orthorhombic Mo$_3$Co$_3$Ni$_2$ (space group Pmm2), fixed Mo$_3$Co$_3$Pt$_2$ cell by r2SCAN meta-GGA → magnetization M 0.69 μB/atom
HfSnPtTe6 (space group P3m1) by r2SCAN+D3(BJ) → average DOS within approximately ±0.2 eV of the Fermi level 0.275 states/eV per atom
monoclinic Pb$_6$Sn$_4$Se$_4$TeS$_5$ (space group Pm) by DFT (PBEsol) → volume per atom 26.7 Å3/atom
orthorhombic Mn$_3$Sb (space group Cmcm) by MACE-MPA-0 (machine-learned potential) → volume per atom 14.6 Å3/atom
η-AuSn$_4$ (space group Ccce), applied [001]–[100] shear of +5.4% by DFT (PBEsol) → average DOS within approximately ±0.2 eV of the Fermi level 0.443 states/eV per atom, energy relative to the unstrained structure 8.099 meV/atom, shear stress component 1.789 GPa
orthorhombic VMnCoPd (space group Pmmm) by DFT (PBEsol) (remark: doubtful) → magnetization M 0.47 μB/atom
C2N2S2Se (space group Pnma), at 1.5 GPa by HSE06+D3(BJ) → volume per atom 17.5 Å3/atom [expt.: C2N2S2Se (Pnma) at ambient pressure: volume = 20.37 Å³/atom (diffraction)]
cubic CoMgIn$_3$ (space group Pm$\bar{3}$m) by r2SCAN meta-GGA → volume per atom 23.8 Å3/atom
rhombohedral NiCO$_3$ (space group R$\bar{3}$c), -1% uniaxial deformation along [1$\bar{1}$00] by SCAN (remark: not the ground state) → largest single-site spin moment (m$_{max}$) 1.715 Bohr magnetons [expt.: NiCO3 (R-3c): ordered moment = 1.9 μB (for Ni, at 4.5 K, by neutron diffraction, on a powder)]
cubic TaO$_2$ (space group Fm$\bar{3}$m) by v2-sregTM → calculated bandgap 0.00 eV [expt.: TaO2 (P42/mnm): band gap = 0.3 eV (film, spectroscopic ellipsometry)]
Sr2SnH8 (space group C2/m) by DD-r2SCANH → strong-absorption onset (α = 10 μm⁻¹) 5.234 eV, power reflection coefficient at 589 nm 8.872 %, RI at 589 nm 1.848, imaginary part of the refractive index at 589 nm 0.000, RI at 193 nm 2.361, imaginary part of the refractive index at 193 nm 0.703
Sc2Co4MgZn (space group Amm2) by HISS → average DOS within approximately ±0.2 eV of the Fermi level 0.385 states/eV per atom
trigonal BaPb$_2$Te$_3$ (space group P$\bar{3}$m1) by DFT-LDA → enthalpy of formation -0.83 eV atom⁻¹
monoclinic Cd$_4$Hg$_6$TeS$_3$Se$_6$ (space group Pm) by Stillinger-Weber (force field) → volume per atom 27.6 Å3/atom
NbTi2O6 (space group P-31m) by PBEsol+SOC → magnetization M 0.05 μB/atom
Mg4Ni3In (space group P4/mmm), on the lattice of Mg4Pd3In by LDA (VWN) → average DOS within approximately ±0.2 eV of the Fermi level 0.530 states/eV per atom
orthorhombic CdMnOS (space group Pmmn), moments alternating up-down-up-down by OFR2 → average DOS within approximately ±0.4 eV of the Fermi level 0.262 states/eV per atom, largest single-site spin moment (m$_{max}$) 4.020 Bohr magnetons
V3Mn2Al (space group P4/mmm) by HSE06 hybrid DFT → frequency of the lowest Γ-point optical mode (negative values denote imaginary frequencies) 136.3 cm-1
cubic RbTaO$_3$ (space group Pm$\bar{3}$m), fixed KTaO$_3$ cell by r2SCAN meta-GGA → CBM effective mass 0.41 m_0
orthorhombic BaSr$_4$Ca (space group Amm2) by DFT (PBEsol) → average DOS within approximately ±0.2 eV of the Fermi level 1.364 states/eV per atom
tetragonal Y$_2$RePt$_3$Si$_4$ (space group P$\bar{4}$m2) by DFT (PBEsol) → cell parameter a 4.150 Å, length of lattice vector c 9.781 Å, density ρ 10.46 g/cm^3, mean NN distance 2.560 Å
rhombohedral MnRu$_2$Li (space group R$\bar{3}$m), pressure: 6 GPa by PET-OMat-S (machine-learned potential) → volume per atom 11.8 Å3/atom
B2 AuY (space group Pm$\bar{3}$m) by PET-OMat-S (machine-learned potential) → volume per atom 23.4 Å3/atom [expt.: volume = 22.54 Å³/atom (diffraction)]
tetragonal MnRu$_2$Co (space group I4/mmm), fixed MnFe$_2$Co cell by PBEsol+DMFT → long-time d-shell moment in the paramagnet (maximum over sites) 0.741 Bohr magnetons, maximum equal-time d-shell moment 2.110 Bohr magnetons, effective mass enhancement 1.577